First-principles data

PET-OMAD-S (machine-learned potential) predicts that tetragonal Ga3NBi2 (P4/mmm, tetragonal) (remark: without LO-TO splitting) has a highest zone-center phonon of 236 cm⁻¹.
LAK gives HfZr2Ag (P4/mmm) (-2% biaxial strain in the (110) plane) a theoretical band gap of 0.00 eV.
MACE-MPA-0 (machine-learned potential) predicts that tetragonal La2NiSnO6 (P4/mmm, tetragonal) has a volume of 13.0 Å³ per atom.
hybrid DFT (HSE06) gives rhombohedral ordered ZnS0.75Te0.25 (R3m, rhombohedral) a lattice constant a of 3.962 Å, a lattice constant c of 38.90 Å, a density of 4.571 g/cm³, a mean distance to the nearest neighbour of 2.377 Å, a shortest distance from S to its first shell of neighbours of 2.328 Å and a longest distance from S to its first shell of neighbours of 2.398 Å.
DFT-PBEsol gives hexagonal WC (uniaxial strain ∥ [11-20]: +1.5%) a volume of 10.4 Å³ per atom. In the lab, unstrained WC (P-6m2) shows a volume of 10.38 Å³/atom (diffraction).
DFT (r2SCAN) predicts that PdGa2F5 (P4/mmm) has a density of states within about 0.2 eV of the Fermi level of 0.066 states/eV per atom.
DFT-PBEsol predicts that triclinic ordered ZnAs0.75P1.25 (P1, triclinic) has a formation energy of -0.17 eV per atom.
PET-OMAD-S (machine-learned potential) gives orthorhombic ordered Ba0.25Sr0.75O2 (Fmmm, orthorhombic) (uniaxial strain ∥ [001]: -3%) an energy relative to the unstrained cell of 8.689 meV/atom and a uniaxial stress, positive in tension of -6.202 GPa.
DFT (r2SCAN) predicts that delta-MoN (P63mc) (at 20 GPa) has a change in volume of -5.016 %.
DFT (r2SCAN) predicts that orthorhombic LaCoRhPt3 (Imma, orthorhombic) (remark: not the ground state) has a density of states within about 0.4 eV of the Fermi level of 0.760 states/eV per atom and a spin polarisation near the Fermi level of -19.32 %.
DFT (LDA) gives Ba2HfOS3 (Immm) (+1% biaxial strain in the (001) plane) a theoretical smallest direct gap of 1.507 eV.
r2SCAN+D3(BJ) predicts that monoclinic C12H14N4O2 (P2_1/c, monoclinic) (6 GPa) (remark: doubtful) has a hole mass (harmonic mean over directions) of 5.729 m_e.